Calculations on InAlO₃ [R32, no. 155] with HSE06@PBE yield a theoretical maximum bandgap in the neighbourhood of the Fermi energy of 4.161 eV and a theoretical energy of the lowest unoccupied state relative to the highest occupied state of 4.161 eV.
Calculations on a neutral antimony-on-arsenic antisite defect (site 2 of 4) in Ga₃As₂Sb [P3m1, no. 156] (36-site supercell, all Δμ = 0 relative to the elemental phases) with PBE yield a defect formation energy of 0.4 eV.
Calculations on AlInPAs [Pm, no. 6] with LAK (remark: doubtful: it includes the strain energy of another functional's geometry) yield an enthalpy of mixing ΔH_mix from the Pm end members In₂PAs and Al₂PAs of 21.44 meV atom⁻¹.
Calculations on the Co₂Ag₂Al₃(0 1 0) surface [Cm, no. 8] (5.7 Å thick film) with PW91 yield a workfunction of 3.9 eV.
Calculations on the WSiGe(0 1 0) surface [Pmmn, no. 59] (16.0 Å thick film) with PBEsol yield an electronic DOS in a window of about ±0.2 eV centered on the Fermi energy of 0.542 states/eV per atom.
Calculations on the WMoSi₄(0 1 0) surface [Pmmn, no. 59] (7.9 Å thick film) with PET-OMat-S (machine-learned potential) yield a surface energy σ of 2.2 J m⁻².
Calculations on Mg₃ZnSn₂Si₂N₈ [C2, no. 5] with PBE yield an enthalpy of mixing ΔH_mix from the I4̄ end members Mg₂SnSiN₄ and Zn₂SnSiN₄ of -2.703 meV atom⁻¹.
Calculations on a lead-for-aluminum substitution in Ti₂AlN [P6₃/mmc, no. 194] (site fraction 1/8) with PBE yield an energy of substitution of 1.1 eV.
Calculations on the InGa₂N₃(0 1 0) surface [Cm, no. 8] (15.0 Å thick film) with MACE-MPA-0+D3(BJ) (machine-learned potential) yield a surface energy σ of 1.7 J m⁻².
Calculations on Na₂Au₃ [Immm, no. 71] with PBE yield a compression modulus of 43 GPa.
Calculations on kesterite Ag₂ZnSiSe₄ with MACE-MPA-0 (machine-learned potential) (remark: without LO-TO splitting) yield a maximum zone-center phonon frequency (no LO-TO splitting) of 360 1/cm.
With HSE06@PBE, we obtain for a (0001)-oriented surface of low quartz (silicon dioxide) (7.3 Å thick film) a theoretical direct band gap of 5.683 eV. Experimentally, bulk SiO2 (P42/mnm) has an optical gap of 8.75 eV (single crystal, 290 K, optical absorption threshold).
With PBE, we obtain for SiGe7 [Amm2] a lattice parameter a of 4.056 Å, a unit cell dimension b of 8.106 Å and a c-axis lattice parameter of 11.43 Å.
With PBEsol, we obtain for CsBa₂ [P6₃/mmc, no. 194] a ΔHf of 0.2 eV per atom.
With revTPSS, we obtain for a freestanding sheet of SnSSe [P3m1, no. 156] (3-layer) (remark: doubtful) an EA of 5.2 eV.
Calculations on a neutral N vacancy (next to 4 Sc and 2 Y) in Sc2Y3AlN6 [P2/m] (24-atom cell) with LDA yield a theoretical maximum bandgap in the neighbourhood of the Fermi energy of 0.429 eV and a theoretical energy of the lowest unoccupied state relative to the highest occupied state of 0.000 eV.